DFT results

* InTiHfN (No. 164): HSE06 DOS near EF (about ±0.2 eV) 0.315 states/eV per atom
* Rh2CuO4 (No. 227), neutral V_Rh defect, 28-atom cell: HISS net spin magnetic moment per cell 7 Bohr magnetons, maximum site-projected spin moment 0.808 Bohr magnetons
* Li2O (No. 136), (0 0 1) slab, 18.4 Å film: SCAN electron affinity χ 1.47 eV
* NiAs-type IrSn (P63/mmc): r2SCAN+rVV10 DOS near EF (about ±0.2 eV) 0.370 states/eV per atom, mean carrier speed at the Fermi energy 8.451 10⁵ m/s
* ordered Ge1.75Si0.25C (No. 156), neutral Si_Ge defect (site 5 of 7), 36-atom cell: r2SCAN mean radial displacement of the defect's first coordination shell (positive outward) -0.085 Å, largest host-atom relaxation distance 0.086 Å
* LaMg5Sr4 (No. 123): HSE06 (remark: doubtful: it includes the strain energy of another functional's geometry) enthalpy of formation -0.06 eV per atom
* Ti2ZrTe6 (No. 162): rev-vdW-DF2 DOS near EF (about ±0.4 eV) 0.508 states/eV per atom
* Ni2RuW (No. 119): r2SCAN a 3.697 Å, unit-cell edge length c 7.348 Å
* ScNiSn (P-62m), neutral Ni vacancy (next to 3 Sc and 6 Sn), 27-atom cell: r2SCAN DOS near EF (about ±0.4 eV) 0.426 states/eV per atom
* TlSe-type In0.5Ga0.5Se, (1 0 0) slab, 4.0 Å film: LDA electron affinity χ 5.23 eV
* HfScN2 (No. 166), (11-20) slab, 7.9 Å film: HSE12s computed bandgap 0.00 eV
* Ruddlesden-Popper TiSr2O4, Gd_Ti defect, 1 in 5: GAM computed maximum gap around the Fermi energy 2.310 eV, computed energy separation between the highest filled and lowest empty states 0.000 eV; vs measured: undoped TiSr2O4 (I4/mmm): band gap 3.25 eV (powder, photoelectrochemical photocurrent spectrum)